DFT results

| Compound | Symmetry | Theory | Result | measured |
|---|---|---|---|---|
| intermetallic LaMgPdAg | R3m, rhombohedral | DFT (r2SCAN) | 5d-projected electron count per La site in the occupied bands 2.4; E_F-referenced center of mass of the occupied La 5d partial DOS -2.06 eV; 4f-projected electron count per La site in the occupied bands 0.1; E_F-referenced center of mass of the occupied La 4f partial DOS -2.16 eV; 4d-projected electron count per Pd site in the occupied bands 9.4; E_F-referenced center of mass of the occupied Pd 4d partial DOS -3.08 eV | - |
| Mg2In3Ga2 | P-1 | DFT (r2SCAN) | formation energy per atom -0.05 eV atom⁻¹ | - |
| Rb2WBr2Cl4 | I4/mmm, tetragonal | r2SCAN+U+rVV10 | normalized first moment of the occupied Cl 3p projected density of states about the VBM -2.57 eV | - |
| monoclinic Nb6C5 | - | DFT (r2SCAN) | shear modulus μ 169 GPa; Young's modulus of elasticity 412 GPa; Poisson's coefficient ν 0.22; mass per unit volume 7.63 g/cm3; B 248 GPa; universal anisotropic index 0.12 | - |
| barium yttrium titanium oxide (Ba6Y2Ti4O17) | P6_3/mmc, hexagonal | DFT (r2SCAN) | mean atomic volume 15.6 Å³ per atom | volume 15.50 Å³/atom (diffraction) |
| In2PaCl6 | P21/c | r2SCAN+rVV10 shifted to the HSE06 gap | index of refraction along b at a wavelength of 589 nm 1.92; n (λ = 589 nm, E at 8° to c) 1.93; refractive index n for 589 nm light polarised nearly normal to the b–c plane 1.93 | - |
| rubidium sodium scandium iodide (Rb2NaScI6) | Fm-3m, cubic | r2SCAN+rVV10 | mean atoms-in-molecules (AIM) charge on Rb 0.88 e; mean atoms-in-molecules (AIM) charge on Na 0.86 e; mean atoms-in-molecules (AIM) charge on Sc 1.82 e; mean atoms-in-molecules (AIM) charge on I -0.74 e | - |
| Cu2MnAlTe4 | I-42m | r2SCAN+rVV10 | Cu magnetic moment -0.11 μB; Mn magnetic moment 4.21 μB; Te magnetic moment -0.06 μB | - |
| copper cobalt sulfide (Cu3CoS4) | I-42m, tetragonal | DFT (r2SCAN) | partial DOS of Cu 3d states at E_F per eV and Cu atom 0.56; partial DOS of Co 3d states at E_F per eV and Co atom 1.17; partial DOS of S 3p states at E_F per eV and S atom 0.72 | - |
| Ba2Ir4In13 | Cmc21 | DFT (r2SCAN) | interband ε_2 averaged over 800–2500 nm 32 | - |
| lithium zinc niobium oxide (Li3ZnNb4O12) | P1, triclinic | DFT (r2SCAN) | nearest-neighbour Nb–O distance 1.88 angstrom; nearest-neighbour Zn–O distance 1.98 angstrom; nearest-neighbour Li–O distance 2.03 angstrom | - |
| intermetallic Ca4PtAgAu2 | R-3m, rhombohedral | DFT (r2SCAN) | g(E_F) 0.69 per eV per atom | - |
| Rb2Hf(PO4)2 | P-3, trigonal | DFT (r2SCAN) | conduction-band effective mass parallel to the ab plane 0.58 m_0; electron effective mass m_e* along the c direction 0.70 m_0 | - |
| scandium gold tin oxide (Sc4AuSnO) | Cmcm, orthorhombic | DFT (r2SCAN) | ε″ (interband, 3 eV) 10; ε″ (interband, 5 eV) 6.6 | - |
| rubidium copper manganese chloride (RbCuMnCl5) | C2/c, monoclinic | r2SCAN+U+rVV10 | calculated band gap 0.13 eV | - |
| HfTiSbP | P-3m1, trigonal | DFT (r2SCAN) | bare intraband plasma frequency ħω_p 2.40 eV; lowest of the three principal unscreened plasma energies 2.10 eV; lowest plasmon energy 18.63 eV; solar absorptance of an opaque sample 48 %; luminous transmittance T_lum for a 10 nm thin film 28 %; spectral width of the indefinite-permittivity range 0.00 eV | - |
| Ni2Si | Pmmn | DFT (r2SCAN) | mean atomic volume 10.8 Å³ per atom | Ni2Si (P63/mmc): volume 10.51 Å³/atom (diffraction) |
| RbAlUS4 | P-1 | r2SCAN+rVV10 | effective DOS N_v (T = 300 K) 9.6e+20 per cm³; VB1–VB2 splitting in the spin channel of the VBM 0.00 eV; separation of the valence-band edges of the two spin channels 0.73 eV | - |
| barium lanthanum indium selenide (Ba3LaInSe6) | R-3c, rhombohedral | r2SCAN+rVV10 | electron effective mass for density of states calculations 0.36 m_0; conduction band effective density of states N_c at 300 K 5.4e+18 per cm³; energy separation between the two lowest conduction bands 0.59 eV; effective hole mass 1.7 m_0; hole DOS effective mass 4.1 m_0; effective DOS N_v (T = 300 K) 2.1e+20 per cm³ | - |
| thallium uranium chloride (TlUCl5) | C2/c, monoclinic | r2SCAN+U | hole effective mass at 2° from the a axis 37 m_0; effective mass of holes in the b direction 40 m_0 | - |
| nickel zinc germanide (NiZnGe) | I4/mmm, tetragonal | DFT (r2SCAN) | electric field gradient V_zz at Ni -3.19 ×10²¹ V/m²; asymmetry parameter of the electric field gradient at Ni 0.00; size of the Ni NMR quadrupolar coupling C_Q 12.5 MHz; highest NQR transition frequency for Ni 6.25 MHz; electric field gradient V_zz at Zn 11.1 ×10²¹ V/m²; asymmetry parameter of the electric field gradient at Zn 0.75 | - |
| CuSiO3·H2O dioptase | - | DFT (r2SCAN) | formation energy per atom -1.70 eV atom⁻¹ | formation enthalpy -324.8 kcal/mol for CuSiO3(H2O) (dioptase) |
| iron indium plutonium oxide (FeIn2PuO8) | Cmmm, orthorhombic | r2SCAN+U | energy above the convex hull 147 meV/atom; mass per unit volume 7.19 g/cm3 | - |
| Ca3Ga2 | Immm | DFT (r2SCAN) | bare intraband plasma frequency ħω_p 3.39 eV; lowest of the three principal unscreened plasma energies 2.61 eV; lowest plasmon energy 11.64 eV; plasmonic quality factor −ε_1/ε_2 at 633 nm 0.34; solar absorptance of an opaque sample 44 %; luminous transmittance T_lum for a 10 nm thin film 33 % | - |
| intermetallic Li2AuSn | F-43m, cubic | DFT (r2SCAN) | partial DOS of Au 5d states at E_F per eV and Au atom 0.097; partial DOS of Sn 5s states at E_F per eV and Sn atom 0.034; partial DOS of Sn 5p states at E_F per eV and Sn atom 0.65 | - |
| thallium lead tantalum sulfide (Tl3Pb2TaS6) | C2/m, monoclinic | r2SCAN+rVV10 shifted to the HSE06 gap | refractive index in the long-wavelength limit 3.33; electronic part of the relative permittivity (ε_el) 11.1; real refractive index (589 nm) 4.53; zero-frequency electronic birefringence Δn(0) 0.102; Δn(589 nm) 0.449; photon energy at which the direct absorption coefficient reaches 1 μm⁻¹ 1.80 eV | - |
| lanthanum cobalt copper carbide (La2CoCuC) | P4/mmm, tetragonal | DFT (r2SCAN) | d ln M/d ln V 3.80; B 83.6 GPa | - |
| intermetallic Mo5Al | C2/m, monoclinic | DFT (r2SCAN) | ε_1 at 633 nm 4.2; imaginary relative permittivity (2nk) at 633 nm 36 | - |
| NbHTeSe | R3m, rhombohedral | r2SCAN+rVV10 | normalized first moment of the occupied Te 5p projected density of states about the VBM -2.45 eV; 4p-projected electron count per Se site in the occupied bands 4.3; normalized first moment of the occupied Se 4p projected density of states about the VBM -2.60 eV | - |
| Au5Ge | Cmmm | DFT (r2SCAN) | formation energy per atom 0.09 eV atom⁻¹ | - |
| intermetallic TiNbRu | Cmcm, orthorhombic | DFT (r2SCAN) | ε″ (interband, 0.5 eV) 33; ε″ (interband, 0.75 eV) 36; ε″ (interband, 1 eV) 32; ε″ (interband, 1.25 eV) 36; ε″ (interband, 1.5 eV) 36; ε″ (interband, 2 eV) 38 | - |
| CsV4Se8O24Cl | I4, tetragonal | r2SCAN + spin-orbit coupling | spin magnetisation 0.08 T | - |